Simulation summary

Calculations on Mg2Nb2S7 (#12) with MS1 yield a cell volume per atom of 25.1 A^3/atom.
Calculations on Hf2SnSiO8 (Cmm2) with DFT-r2SCAN yield a hole effective mass (harmonic mean over directions) of 1.950 m_e.
Calculations on Ga4Te3Se3 (#1) (2 GPa) with HISS yield a theoretical Eg^dir of 2.389 eV.
With PET-OMat-S (machine-learned potential), we obtain for InAl3AsSb3 (R3m) (on the lattice of InAl3PSb3) (remark: without LO-TO splitting) a top zone-centre optical mode of 330 cm^-1.
Calculations on Ga2ZnSnN4 (#6) with DFT-PBEsol yield a theoretical density of 6.364 g cm⁻³, a nearest-neighbor distance averaged over all atoms of 1.961 Å, an a of 5.346 Å, a cell length b of 3.278 Å, a lattice constant c of 5.652 Å and a conventional unit-cell parameter β of 90.03 deg.
In the lab, unstrained BaRuO3 (9-layer polytype, R-3m) shows a highest zone-centre phonon of 625 cm⁻¹ (single crystal, 300 K, Raman scattering). Calculations on 9R-BaRuO3 (R-3m) (+3.6% shear strain between [1-100] and [11-20]) with DFT-PBEsol (remark: without LO-TO splitting) yield a top zone-centre optical mode of 700 cm^-1.
With rVV10, we obtain for Bi4Te4SeS (#10) (remark: doubtful: the gap is so narrow that the bands may be crossed or inverted) a theoretical energy band gap of 0.12 eV.
Calculations on SnSbAsO6 (#149) with DFT-PBEsol yield an electron band mass of 0.32 m_e.
Calculations on YZrIr2Al (#119) with PET-OMat-S (machine-learned potential) (remark: without LO-TO splitting) yield a top zone-centre optical mode of 331 cm^-1.
With RPA@r²SCAN, we obtain for TiGaN2 (#123) (remark: doubtful: the cell and its end members may not have kept one structure) a GaN–TiN mixing energy (Fm-3m endmembers as reference) of 160.6 meV atom⁻¹.
Calculations on SnSi3 (#164) with SCAN (remark: doubtful: the gap is so narrow that the bands may be crossed or inverted) yield a theoretical Eg^dir of 0.327 eV.
Calculations on LuInSi2O7 (#5) with MACE-MPA-0 (machine-learned potential) (remark: without LO-TO splitting) yield a top zone-centre optical mode of 1076 cm^-1.
Calculations on ZrHf3Al2C2 (#156) with DFT-HSE06 yield a D(E) averaged from about 0.2 eV below to about 0.2 eV above EF of 0.239 states/eV per atom.
Calculations on CuAl5 (P-3m1) with HSE12s yield a D(E) averaged from about 0.2 eV below to about 0.2 eV above EF of 0.348 states/eV per atom.
Calculations on Ni3AuIn8 (#221) with DFT-r2SCAN yield a D(E) averaged from about 0.4 eV below to about 0.4 eV above EF of 0.419 states/eV per atom, a G_VRH of 30.28 GPa, a Young's modulus E in the Hill approximation of 81.34 GPa, an ω_max(Γ) of the simulation cell of 191.2 cm^-1, a Poisson's ratio (Hill) of 0.343 and a longitudinal sound velocity vl (polycrystalline) of 3.825 km/s.
Calculations on RbSnH (#11) with PBEsol+SOC (remark: doubtful) yield a hole effective mass (harmonic mean over directions) of 0.483 m_e.
With PET-OMat-S (machine-learned potential), we obtain for Ni3InSn2 (#191) ((0001)-plane biaxial strain: -3%) a cell volume per atom of 16.8 A^3/atom.
With DFT-r2SCAN, we obtain for NbPdGa (P63/mmc) a bulk resistivity at room temperature of 34.4 μΩ·cm.
Calculations on Ti4Mo (#87) with PBEsol+DMFT yield a maximum long-time d-shell magnetic moment in the paramagnetic phase of 0.205 μ_B, a max. d-shell μ_inst of 1.720 μ_B and a quasiparticle mass enhancement factor m*/mb of 1.198.
With r²SCAN+D3(BJ), we obtain for NbWS3Se (P3m1) (remark: without LO-TO splitting) a top zone-centre optical mode of 420 cm^-1.
With SevenNet-l3i5 (machine-learned potential), we obtain for SnPtO4 (#109) a B0 of 203 GPa.
Calculations on Ga2Al2BP5 (#160) ((10-10)-plane biaxial strain: +0.5%) with DFT-PBEsol (remark: without LO-TO splitting) yield a top zone-centre optical mode of 698 cm^-1.
Calculations on Li2AlF5 (#123) with DFT-r2SCAN yield a cell volume per atom of 12.1 A^3/atom.
Calculations on SnGe5Pb2 (Cmm2) with DFT-r2SCAN (remark: without LO-TO splitting) yield a top zone-centre optical mode of 233 cm^-1.
Calculations on GaAlB2P4 (#8) with DFT-PBEsol (remark: without LO-TO splitting) yield a top zone-centre optical mode of 718 cm^-1.
Calculations on ZrGeO4 (Cmmm) with SevenNet-l3i5 (machine-learned potential) yield a G_VRH of 98.55 GPa, a Young's modulus E in the Hill approximation of 254.6 GPa, a Poisson's ratio (Hill) of 0.292, a longitudinal sound velocity vl (polycrystalline) of 7.831 km/s, a polycrystalline shear wave velocity of 4.247 km/s and a Debye temperature from elastic constants of 624.3 K.
With optPBE-vdW, we obtain for MgV2Cl6 (#12) (remark: not the ground state) a max. atomic spin moment ms of 2.637 μ_B.
Calculations on Mg5CdS2Se4 (#1) with DFT-r2SCAN yield a formation energy of -1.40 eV/atom.
With PET-MAD-S 1.6 (machine-learned potential), we obtain for InBN2 (#115) an elastic tensor component C44 of 89.26 GPa, a Poisson's ratio (Hill) of 0.302, a longitudinal sound velocity vl (polycrystalline) of 7.441 km/s, a polycrystalline shear wave velocity of 3.960 km/s and a Debye temperature from elastic constants of 612.5 K.
Calculations on CoAsO4 (#12) (6 GPa) with MACE-MPA-0+D3(BJ) (machine-learned potential) (remark: without LO-TO splitting) yield a top zone-centre optical mode of 635 cm^-1.
With DFT-HSE06, we obtain for Pd5In (#65) a D(E) averaged from about 0.2 eV below to about 0.2 eV above EF of 0.492 states/eV per atom.
With DFT-r2SCAN, we obtain for Hf2PtNiGe2 (R3m) a formation energy of -0.91 eV/atom.